| crystal | space group | system | theory | remark | result | expt. |
|---|---|---|---|---|---|---|
| monoclinic AgAl₇ | #10 | - | LDA | - | density of states within about 0.2 eV of the Fermi level 0.383 states/eV per atom | - |
| hexagonal LaTlSe₂ | #194 | - | PBEsol | - | volume 30.9 Å³/atom | - |
| TaRhIr2 | P4/mmm | - | SevenNet-l3i5 (machine-learned potential) | - | elastic constant C44 105.4 GPa; Poisson's ratio (Hill average) 0.364; longitudinal speed of sound in a polycrystal 4.834 km/s; transverse speed of sound in a polycrystal 2.233 km/s; elastic Debye temperature 303.0 K | - |
| monoclinic InGa₂AlSb₄ | #12 | - | optB88-vdW | - | density of states within about 0.2 eV of the Fermi level 0.526 states/eV per atom | - |
| tetragonal Sc₂RuFe | #123 | - | PBEsol | without LO-TO splitting | highest zone-center phonon frequency 282 cm-1 | - |
| CaMgAl | Imma | - | OFR2 | - | density of states within about 0.2 eV of the Fermi level 0.564 states/eV per atom | - |
| rhombohedral InGa₂AlO₆ | #148 | - | r²SCAN | - | lowest optical phonon at the zone centre (negative if imaginary) 116.1 cm⁻¹; mean lattice thermal conductivity at 300 K 7.504 W/(m K); lattice thermal conductivity across the c axis at 300 K 7.803 W/(m K); mean lattice thermal conductivity at 300 K with a single isotope of each element 7.518 W/(m K) | - |
| quartz-type GeO₂ | - | -1.6% uniaxial strain along [1-100] | r²SCAN | - | lowest optical phonon at the zone centre (negative if imaginary) 121.5 cm⁻¹; mean electronic relative permittivity 2.965; long-wavelength refractive index (mean over directions) 1.722 | unstrained GeO2 (P42/mnm): electronic permittivity 4.4 (along c); unstrained GeO2 (quartz, P3121): refractive index 1.735 |
| monoclinic Pb₆SSe₅ | #12 | - | PBEsol | - | volume 28.0 Å³/atom | - |
| hexagonal ScRh₃B₂ | #191 | on the lattice of YRh3B2 | r²SCAN | - | mean distance to the nearest neighbour 2.355 Å; mean distance from the Sc site to its 20 nearest neighbours 3.113 Å | - |
| hexagonal Pt₅In | #189 | - | r2SCAN+D3(BJ) | - | volume 15.7 Å³/atom | - |
| rock-salt CaO | #225 | +0.8% uniaxial strain along [110] | PBEsol | - | calculated band gap 3.50 eV | unstrained CaO (Fm-3m): band gap 7.03 eV |
| M'-YTaO₄ | - | +4.5% shear strain between [010] and [100] | optB88-vdW | - | calculated band gap 4.16 eV | YTaO4 (P2/c): optical gap 5.1 eV (at an unstated temperature, from absorption and luminescence, on a powder) |
| tetragonal Mn₆FeCoNi₄ | #139 | - | PBEsol | - | bulk modulus 187 GPa | - |
| zircon-type LuVO₄ | - | +2% uniaxial strain along [110] | r²SCAN | - | calculated smallest direct gap 3.323 eV | unstrained LuVO4 (I41/amd): band gap 3.87 eV (luminescence excitation spectra) |
| orthorhombic Mg₂GaSi | #38 | -2.25% uniaxial strain along [100] | TM | - | calculated band gap 0.00 eV | - |
| tetragonal Fe₄Cu₅ | #139 | - | PBEsol | - | lowest optical phonon at the zone centre (negative if imaginary) 109.9 cm⁻¹ | - |
| trigonal Nb₂SSe₃ | #156 | - | vdW-DF-C09 | - | density of states within about 0.2 eV of the Fermi level 0.959 states/eV per atom | - |
| tetragonal V₃Mo₂Rh | #123 | - | PET-OMAD-S (machine-learned potential) | - | formation energy -0.22 eV/atom | - |
| hexagonal BN | - | +2.4% biaxial strain in the (0001) plane | r2SCAN+rVV10 | - | calculated smallest direct gap 4.981 eV | BN (hexagonal (layered), P63/mmc): smallest direct gap 6.42 eV (film, 300 K, photocurrent excitation spectroscopy) |
| orthorhombic Mg₂Cd₂ZnSe₅ | #44 | - | optB86b-vdW | doubtful: it includes the strain energy of another functional's geometry | formation energy -0.86 eV/atom | - |
| Zn2CdTe3 | Cmc21 | - | vdW-DF3-opt1 | - | formation energy -0.38 eV/atom | - |
| trigonal TiNi₂P₂ | #164 | - | MACE-MPA-0 (machine-learned potential) | - | formation energy -0.82 eV/atom | - |
| Hg4STe3 | P3m1 | - | optB88-vdW | - | volume 34.9 Å³/atom | - |